{"compound": "fluorite CdF2", "space_group": "Fm-3m", "system": "-3% uniaxial strain along [001]", "experiment": "unstrained CdF2 (Fm-3m): thermal conductivity = 4.3 W/(m K) (300 K), thermal conductivity = 4.4 W/(m K) (300 K, steady-state longitudinal heat flow)", "method": "PET-MAD-S 1.6 (machine-learned potential)", "mean lattice thermal conductivity at 300 K [W/(m K)]": 5.226, "lattice thermal conductivity across the c axis at 300 K [W/(m K)]": 5.132, "lattice thermal conductivity along the c axis at 300 K [W/(m K)]": 5.415, "mean lattice thermal conductivity at 300 K with a single isotope of each element [W/(m K)]": 5.246}
{"compound": "rock-salt SrS", "space_group": "Fm-3m", "system": "+1.2% uniaxial strain along [111]", "method": "PET-OMAD-S (machine-learned potential)", "mean lattice thermal conductivity at 300 K [W/(m K)]": 10.03, "lattice thermal conductivity across the c axis at 300 K [W/(m K)]": 10.06, "lattice thermal conductivity along the c axis at 300 K [W/(m K)]": 9.968, "mean lattice thermal conductivity at 300 K with a single isotope of each element [W/(m K)]": 10.09}
{"compound": "rutile tin dioxide", "experiment": "thermal conductivity = 30.3 W/(m K) (ceramic, 311 K, 98% SnO2, bulk density 6.62 g/cm3), thermal conductivity = 55 W/(m K) (rutile, in the basal plane), thermal conductivity = 51.4 W/(m K) (tetragonal, single crystal, along c, 298 K, laser flash)", "method": "PET-MAD-S 1.6+D3(BJ) (machine-learned potential)", "mean lattice thermal conductivity at 300 K [W/(m K)]": 42.47, "lattice thermal conductivity across the c axis at 300 K [W/(m K)]": 35.50, "lattice thermal conductivity along the c axis at 300 K [W/(m K)]": 56.41, "mean lattice thermal conductivity at 300 K with a single isotope of each element [W/(m K)]": 45.05}
{"compound": "GaBPSb", "space_group": "P3m1, #156", "system": "ε_biax = +2% in the (0001) plane", "method": "PET-OMAD-S (machine-learned potential)", "mean lattice thermal conductivity at 300 K [W/(m K)]": 51.65, "lattice thermal conductivity across the c axis at 300 K [W/(m K)]": 56.98, "lattice thermal conductivity along the c axis at 300 K [W/(m K)]": 40.99, "mean lattice thermal conductivity at 300 K with a single isotope of each element [W/(m K)]": 54.46}
{"compound": "half-Heusler PtTiGe", "space_group": "F-43m, #216", "method": "PET-OMat-S (machine-learned potential)", "mean lattice thermal conductivity at 300 K [W/(m K)]": 21.45, "mean lattice thermal conductivity at 300 K with a single isotope of each element [W/(m K)]": 22.16}
{"compound": "2H-MoSSe", "space_group": "P6_3mc, #186", "method": "PET-MAD-S 1.6+D3(BJ) (machine-learned potential)", "mean lattice thermal conductivity at 300 K [W/(m K)]": 36.81, "lattice thermal conductivity across the c axis at 300 K [W/(m K)]": 54.39, "lattice thermal conductivity along the c axis at 300 K [W/(m K)]": 1.641, "mean lattice thermal conductivity at 300 K with a single isotope of each element [W/(m K)]": 40.56}
{"compound": "GaAlN2 (gallium aluminum nitride)", "space_group": "P3m1, #156", "method": "PET-OMAD-S (machine-learned potential)", "mean lattice thermal conductivity at 300 K [W/(m K)]": 165.5, "lattice thermal conductivity across the c axis at 300 K [W/(m K)]": 189.8, "lattice thermal conductivity along the c axis at 300 K [W/(m K)]": 116.9, "mean lattice thermal conductivity at 300 K with a single isotope of each element [W/(m K)]": 177.8}
{"compound": "cubic boron arsenide", "experiment": "thermal conductivity = 1320 W/(m K) (295 K)", "method": "PBEsol", "mean lattice thermal conductivity at 300 K [W/(m K)]": 1202, "mean lattice thermal conductivity at 300 K with a single isotope of each element [W/(m K)]": 1379}